Simulation summary

β-Ga₂O₃ / Boltzmann equation in the hybrid HSE06 / relative weight of the Wigner coherence term in κ_lat at 300 K (BTE with the HSE06 hybrid functional): 2.02 % / ratio of maximum to minimum directional lattice thermal conductivity at 300 K from the Boltzmann transport equation with HSE06: 1.65 / smallest principal value of the HSE06 BTE lattice thermal conductivity tensor at 300 K: 12.56 W/m-K / mean relative phonon linewidth at 300 K (HSE06): 1.4 % / Tr(κph)/3 at 300 K at the HSE06 level: 16.35 W/m-K; vs experiment: thermal conductivity 21 W/(m K) (β)
orthorhombic V₂O₅ (No. 62) / r2SCAN+rVV10, averaged at 300 K / mean hole effective mass mh*: 4.64 m₀
monoclinic Cd₃Te₂Se (331̄) (No. 9) / r2SCAN+rVV10 / surface energy per unit area: 0.40 J/m^2
tetragonal Ti₂MoCu (No. 123) / r2SCAN / magnetic moment: 0.00 Bohr magnetons per atom
ScCrCl6 (P-31c), temperature: 300, mass of: Cl, mass: 79.9 / Boltzmann equation in r2SCAN+U+rVV10, with Cl's mass set to 79.9 / r2SCAN+U BTE mode-averaged phonon linewidth normalized by frequency at 300 K with mass substitution on one element: 1.70 % / fraction of κL due to wave-like tunneling at 300 K from the r2SCAN+U Boltzmann transport equation with one element's atomic mass altered: 6.00 % / 4ph share of the total scattering rate of heat-carrying phonons at 300 K (r2SCAN+U phonon BTE, mass substitution on one element): 11.0 % / mean free path above which phonons carry half of the heat at 300 K (Boltzmann transport equation, r²SCAN+U, altered mass for one element): 21.6 nm
cubic Ti₃Sn (No. 221) / r2SCAN+rVV10, from the optical spectrum / ωp,intra: 3.47 eV
tetragonal Sr₅In₃ (No. 140) / r2SCAN / density ρ: 4.08 g cm⁻³ / decomposition energy ΔEd (compound minus competing phases): 11 meV atom⁻¹ / atomisation energy per atom: 2.47 eV/atom / electronic DOS g(EF): 0.72 per eV per atom
L12 ScGa₃ (111) / r2SCAN / E_vac − EF: 4.27 eV
orthorhombic BaPb₃Te₄ (No. 65) / r2SCAN+rVV10 / B0: 41 GPa
CaSiP2 (I-42d) / r2SCAN+rVV10 / density ρ: 2.53 g cm⁻³ / decomposition energy ΔEd (compound minus competing phases): 29 meV atom⁻¹ / atomisation energy per atom: 4.34 eV/atom
TiW4 (C2/m), (001) surface / r2SCAN / E_vac − EF: 3.91 eV
orthorhombic Ba₂Pd₃ (No. 64) / r2SCAN / magnetic moment: 0.00 Bohr magnetons per atom
tetragonal PrCr₂Si₂C (No. 123) / r2SCAN (remark: 4f moments left out) / largest atom-resolved magnetic moment: 1.50 μ_B / magnetisation μ0M: 0.00 T / spin polarization ratio at the Fermi energy (absolute value): 0.00 % / E(lowest non-FM order) − E(FM): -13 meV per magnetic atom
mullite-type Bi₂Ga₄O₉ / r2SCAN / cell volume per atom: 13.1 Å3/atom; vs experiment: volume 11.97 Å³/atom (293 K, diffraction)
Cd4OF6 (P42/nmc) / DD-RSH-CAM with spin-orbit coupling / theoretical E_gap: 6.04 eV
orthorhombic Sc₅Tl₂Bi₂ (No. 64) / r2SCAN+rVV10 / shear modulus: 36 GPa / Young's modulus E: 93 GPa
orthorhombic AgCd₂GaS₄ (No. 31) / HSE06 / κ_lat (a axis, 300 K, HSE06 BTE): 2.74 W/m-K / lattice contribution to the thermal conductivity along b at 300 K (Boltzmann transport, HSE06 hybrid functional): 2.51 W/m-K / lattice thermal conductivity along the c axis at 300 K (BTE, HSE06): 2.69 W/m-K / κ-weighted median phonon MFP (HSE06, BTE, 300 K): 112.0 nm / orientation-averaged phonon thermal conductivity at 300 K excluding phonon-isotope scattering (BTE with the HSE06 hybrid functional): 2.67 W/m-K / 4ph share of heat-carrying phonon scattering at T = 300 K in HSE06: 22.8 %
monoclinic Y₃BiTe₃ (No. 11) / r2SCAN+rVV10 / density ρ: 5.98 g cm⁻³ / decomposition energy ΔEd (compound minus competing phases): 47 meV atom⁻¹ / atomisation energy per atom: 4.78 eV/atom / electronic DOS g(EF): 0.038 per eV per atom
trigonal HfTaN (No. 156), spin-orbit: if heavy / Eliashberg theory (on r2SCAN's linear response, with PBEsol's spin-orbit correction) / isotropic Eliashberg Tc (r2SCAN, SOC-corrected where applicable): 0.0 K / r2SCAN superconducting critical temperature from the anisotropic Eliashberg equations with any spin–orbit coupling (SOC) correction applied: 0.0 K / λe-ph: 0.22 / logarithmically averaged phonon energy ħω_log: 23.5 meV / γ (r2SCAN, with SOC correction if any): 1.61 mJ/(mol K²) / r2SCAN λ⟨ω²⟩ with spin-orbit correction where applied: 300 meV²
tetragonal YNb₂Al₄ (101) (No. 139) / r2SCAN / E_vac − EF: 4.50 eV
orthorhombic LaTh₃N₄ (No. 65) / r2SCAN / cell volume per atom: 17.6 Å3/atom
HgFe2(AsO4)2(OH)2 (P21/c) / r2SCAN+U / magnetic moment: 0.00 Bohr magnetons per atom
La2Ti2SiO9 (C2/m) / r2SCAN / cell volume per atom: 12.5 Å3/atom; vs experiment: volume 12.42 Å³/atom (diffraction)
Nb6Zn7 (R-3m) / r2SCAN / formation energy per atom: -0.20 eV/atom
BaAl3Si (I4mm), (001) surface / r2SCAN / surface energy per unit area: 0.72 J/m^2
rhombohedral SrBi₂Te₄ (No. 166) / r2SCAN+rVV10 / cell volume per atom: 35.9 Å3/atom
KPd2Pb (P63/mmc) / r2SCAN / B0: 35 GPa
monoclinic Ba₂V₂Te₂O₁₁ (No. 11) / Boltzmann equation in r2SCAN+U / relative coherence contribution to the lattice thermal conductivity at 300 K (r2SCAN+U): 40.54 % / κ_lat anisotropy ratio (max/min) at 300 K from BTE calculations using r2SCAN with a Hubbard U correction: 1.46 / κ_lat along the lowest-conductivity axis (T = 300 K, BTE, r²SCAN+U): 0.74 W/m-K / mean relative phonon linewidth at 300 K (r2SCAN+U): 5.6 % / r2SCAN+U BTE lattice thermal conductivity κ_lat at 300 K, averaged over x, y and z: 0.91 W/m-K
orthorhombic LiSrBi (No. 62) / G0W0@r2SCAN, with spin-orbit coupling where it matters, at 300 K / p-type DOS effective mass md* at the G₀W₀ level: 0.21 m₀
cubic Sc₇ZrN₈ (No. 225) / r2SCAN / cell volume per atom: 11.4 Å3/atom
monoclinic AgPO₄ (No. 15) / HSE06 / theoretical E_gap: 2.45 eV
orthorhombic SrAu₂SiSe₄ (No. 20) / r2SCAN+rVV10 / density ρ: 6.80 g cm⁻³ / decomposition energy ΔEd (compound minus competing phases): 37 meV atom⁻¹ / atomisation energy per atom: 3.94 eV/atom